Calculated properties

We ran linear response in r2SCAN on cubic CuS₂ (copper disulfide) (Pa3̄) and found that its λep is 0.51. When CuS2 (Pa-3) is measured, the electron–phonon coupling constant is 0.47 (by McMillan's formula, from Tc and the Debye temperature).
We ran HSE06 hybrid DFT on tetragonal AgZn₂InS₄ (silver zinc indium sulfide) (I4̄) and found that its mean atomic volume is 22.2 A^3/atom.
We ran HSE06 hybrid DFT on orthorhombic MnVO₄ (manganese vanadium oxide) (Cmcm) (temperature: 300) (remark: without scattering by spins) and found that its phonon thermal conductivity in the direction of highest conductivity at 300 K from HSE06 Boltzmann transport calculations is 10.64 W/(m·K), its mean lattice contribution to the thermal conductivity at 300 K with all elements monoisotopic (Boltzmann equation, HSE06) is 9.00 W/(m·K), its κph(300 K) along a from HSE06 Boltzmann transport calculations is 9.93 W/(m·K), its lattice thermal conductivity along the b axis at 300 K from the Boltzmann transport equation with HSE06 is 6.39 W/(m·K) and its phonon thermal conductivity along c at 300 K from Boltzmann transport calculations with the HSE06 hybrid functional is 10.64 W/(m·K).
When rhombohedral Zr₅As₂Te₄ (R3̄m) is calculated with Ziman's formula (on r2SCAN's electron-phonon coupling, with PBEsol's spin-orbit correction), the r2SCAN phonon-limited temperature coefficient of resistivity α at 300 K with any correction for spin-orbit coupling is 0.358 % per K.
When BaSrCeZrO6 (P21) is calculated with HSE06 hybrid DFT, the calculated electronic band gap is 4.22 eV.
We ran r2SCAN+rVV10 on CsTaS3 (P63mc) and found that its net magnetic moment μ is 0.00 μ_B/atom.
We ran AMSET (on HSE06's bands) on orthorhombic SrAu₂SiSe₄ (I222) and found that its electron mobility in the photodiode is 41.8 cm²/(V s) and its hole mobility in the photodiode is 18.4 cm²/(V s).
When La4Ga6O15 (Ima2) is calculated with GGA-PBEsol, the theoretical density is 6.02 g/cm^3 and the formation energy ΔEcp relative to the most competing phases is 18 meV/atom.
When rhombohedral intermetallic Y₃MnCo₈ (R3m) is calculated with r2SCAN meta-GGA, the width of the spectral range with hyperbolic behavior is 0.00 eV, the C* is 2, the color coordinate L* is 81, the a* (CIE 1976 L*a*b*) is -1, the CIELAB b* is 2 and the lowest of the three principal plasma energies is 2.44 eV.
When cristobalite-like germanium diselenide (I4̄2d) is calculated with at 0 K, r2SCAN+rVV10, the maximum clamped Pockels coefficient r^S is 7.73 pm/V, the largest n³r at constant strain is 141.8 pm/V and the maximum clamped electro-optic figure of merit n³r/ε (ε along the field) is 14.809 pm/V.
We ran r2SCAN+U on rhombohedral CoTiO₃ (cobalt metatitanate) (R3̄) and found that its net magnetic moment μ is 0.00 μ_B/atom.
When koutekite (Cu₅As₂) is calculated with r2SCAN+rVV10, the plasma frequency anisotropy ωp,mid/ωp,max along the principal axes is 0.98, the solar absorptivity of a planar surface is 44 %, the visible light transmission (VLT) at 10 nm film thickness is 22 %, the −Re(ε)/Im(ε) at a wavelength of 633 nm is 0.00, the reflectance at 633 nm is 44 % and the polarization contrast in reflectance at 633 nm is 10 points.
We ran r2SCAN+rVV10 on 1T-lithium titanium disulfide (P3̄m1) and found that its mean atomic volume is 15.9 A^3/atom. Experiment gives LiTiS2 (P-3m1) a volume of 16.03 Å³/atom (diffraction).
When ilmenite-type zinc metatitanate is calculated with harmonic phonons in HSE06 (as a correction to r2SCAN's), the HSE06 rms displacement of Ti along one axis at 298 K is 0.067 Å and the average vibrational frequency of Ti (HSE06) is 326 cm^-1.
When monoclinic Cs₂SiSe₄ (C2/m) is calculated with a fit to the RPA's screening (on r2SCAN's bands), the reciprocal screening length is 1.16 Å⁻¹.
When tetragonal Be₄Te₃Se (P4̄m2) (temperature: 300, carriers: electrons, doping: 19) is calculated with AMSET, without screening, in r2SCAN with spin-orbit coupling, the electron mobility at 300 K (AMSET) is 378 cm²/(V s), the Seebeck coefficient calculated with AMSET at 300 K and an electron concentration of 10¹⁹ cm⁻³ is -209 μV K⁻¹ and the AMSET-calculated power factor (PF) at 300 K, maximised over electron concentration is 7.8 μW/(cm K²).
We ran r2SCAN meta-GGA on the orthorhombic intermetallic CaPdZn (201) surface (Pnma) and found that its work function Φ is 3.18 eV.
When trigonal Ni₃AlO₆ (nickel aluminum oxide) (P3̄m1) is calculated with r2SCAN+U, the mean atomic volume is 9.9 A^3/atom.
When cubic intermetallic Mn₁₂Ru₁₇ (I4̄3m) is calculated with r2SCAN meta-GGA, the incompressibility is 198 GPa.
When the (100) surface of Zr2NiP (P21/m) (no spin) is calculated with r2SCAN meta-GGA, the work function Φ is 4.05 eV.
We ran r2SCAN meta-GGA on the (001) surface of Ba3Au4Sn4 (Immm) and found that its surface energy per unit area is 0.63 J/m2.
We ran r2SCAN+rVV10 on the hexagonal intermetallic BaTl₂ (0001) surface (P6₃/mmc) and found that its surface energy per unit area is 0.71 J/m2.
When monoclinic Ca₃Mn₂WO₉ (calcium manganese tungsten oxide) (P2₁/c) is calculated with r2SCAN+U, the incompressibility is 160 GPa.
When cubic scandium(III) oxide is calculated with r2SCAN meta-GGA, the ion-clamped dielectric constant is 4.26, the minimum optical vibrational frequency is 165 cm^-1, the highest Γ-point phonon frequency including LO–TO splitting is 718 cm^-1 and the dielectric factor 1/ε∞ − 1/ε0 in the Fröhlich coupling is 0.1707. Measurements on it find an electronic permittivity of 3.96 (square of refractive index).
When rhombohedral Cs₂Zr(BO₃)₂ (R3̄m) is calculated with r2SCAN meta-GGA, the vdW-corrected r2SCAN phonon thermal conductivity κph in the direction of best heat conduction at 300 K is 3.1 W/(m·K).
When hexagonal Ba₂Zn₂Sb₂O (P6₃/mmc) is calculated with r2SCAN meta-GGA, the EPC constant λ at a p-type doping level of 0.1 holes/atom (r2SCAN) is 0.25, the r2SCAN ωln for hole doping of 0.1 per atom is 12.0 meV, the anisotropic Tc at a doping of 0.1 holes per atom (r2SCAN) is 0.0 K and the superconducting critical temperature Tc at a hole concentration of 0.1 per atom in r2SCAN is 0.0 K.
When hexagonal YAuO₂ (yttrium gold oxide) (P6₃/mmc) is calculated with r2SCAN meta-GGA, the mean atomic volume is 16.5 A^3/atom.
When orthorhombic Pd₃Si (palladium silicide) (Pnma) is calculated with r2SCAN meta-GGA, the r2SCAN electron-phonon resistivity at 300 K in the lowest-resistivity direction is 19.21 μΩ·cm.
We ran Boltzmann equation in r2SCAN+rVV10 on tetragonal AgZn₂GaTe₄ (silver zinc gallium telluride) (I4̄2m) and found that its relative coherence contribution to the lattice thermal conductivity at 300 K (BTE, r2SCAN) is 2.14 %, its κph anisotropy ratio (max/min, 300 K, r2SCAN-BTE) is 1.07, its lowest principal lattice thermal conductivity at 300 K from the phonon Boltzmann equation with r2SCAN force constants is 4.22 W/(m·K), its average phonon linewidth-to-frequency ratio at 300 K from the Boltzmann transport equation with r2SCAN is 1.45 % and its average lattice thermal conductivity at 300 K from the Boltzmann transport equation with r2SCAN is 4.42 W/(m·K).
When rhombohedral ZnInAsTe (R3m) is calculated with r2SCAN+rVV10, the theoretical density is 5.63 g/cm^3, the formation energy ΔEcp relative to the most competing phases is 10 meV/atom and the cohesive energy of the solid is 2.90 eV atom⁻¹.
We ran r2SCAN+rVV10 on the monoclinic Sc₄SiTe₃ (101̄) surface (P2/c) and found that its work function Φ is 3.57 eV.
We ran r2SCAN+U on triclinic Li₂Mn₃(BO₃)₃ (P1) and found that its calculated electronic band gap is 1.00 eV.